boron nitride (BN) in P$\bar{6}$m2, at 1.5 GPa by GFN1-xTB (tight binding) → average volume per atom 9 Å^3/atom [lab value: BN (F-43m) at ambient pressure: volume 5.91 Å³/atom (diffraction)]
Si2GeSn in P-4m2, -3% uniaxial strain along [001], other dimensions held by DFT (LDA) (remark: doubtful: the gap is so narrow that the bands may be crossed or inverted) → computed E$_{gap}$ 0.1 eV
Ge$_{2}$Ga$_{2}$O$_{5}$ in P$\bar{3}$m1 by rev-vdW-DF2 → lowest q = 0 optical phonon frequency ν$_{opt}$ (minus sign if imaginary) -157.8 cm-1
RhCo4Ag in P-6, +4.5% biaxial strain in the (10-10) plane by DFT (r2SCAN) → net spin moment 1.5 μ_B/atom
Ga4BAs2Sb3 in R3m by PET-MAD-S 1.6 (machine-learned potential) → lowest q = 0 optical phonon frequency ν$_{opt}$ (minus sign if imaginary) 40.00 cm-1
As$_{2}$SeTe$_{2}$ in R$\bar{3}$m by PET-OMat-S+D3(BJ) (machine-learned potential) (remark: without LO-TO splitting) → highest optical phonon frequency at Γ 229 cm-1
ordered K$_{0.5}$Na$_{0.5}$TaS$_{3}$ in P4/mmm by DFT (r2SCAN) → E$_{f}$ -1.1 eV atom⁻¹
β-tin selenide by DFT (LDA) → E$_{f}$ -0.4 eV atom⁻¹ [lab value: formation enthalpy -94.5 kJ/mol (β, 298 K)]
Sr3CdIrO6 in R-3c, -1.6% biaxial strain in the (0001) plane by DFT (LDA) → net spin moment 0.1 μ_B/atom
ordered Sn$_{0.25}$Ge$_{0.75}$ in P3m1 by SCAN (remark: doubtful: it includes the strain energy of another functional's geometry) → E$_{f}$ 0.1 eV atom⁻¹
wurtzite gallium antimonide in P6$_{3}$mc, on the lattice of AlSb by hybrid DFT (HSE06) → computed E$_{gap}$ 0.4 eV [lab value: GaSb (P63mc): band gap 0.84 eV (nanostructure, monochromated valence EELS onset)]
K4ClBr3 in Cmmm, on the lattice of Tl4ClBr3 by DFT-PBE → computed direct band gap 3.996 eV
vacancy-ordered double perovskite cesium tellurium chloride by PET-MAD-S 1.6 (machine-learned potential) → average volume per atom 33 Å^3/atom [lab value: volume 31.65 Å³/atom (diffraction)]
Cd$_{5}$Pb$_{3}$Te$_{8}$ in Cm by DFT-PBE → directional harmonic mean hole mass ⟨1/m$_{h}$*⟩⁻¹ 0.661 m₀
fluorite-type nickel disilicide, -1.2% biaxial strain in the (001) plane by DFT (LDA) → lowest q = 0 optical phonon frequency ν$_{opt}$ (minus sign if imaginary) 315.2 cm-1
rock-salt TiC in Fm-3m by rVV10 → bulk modulus 247 GPa [lab value: bulk modulus 242 GPa (rock-salt)]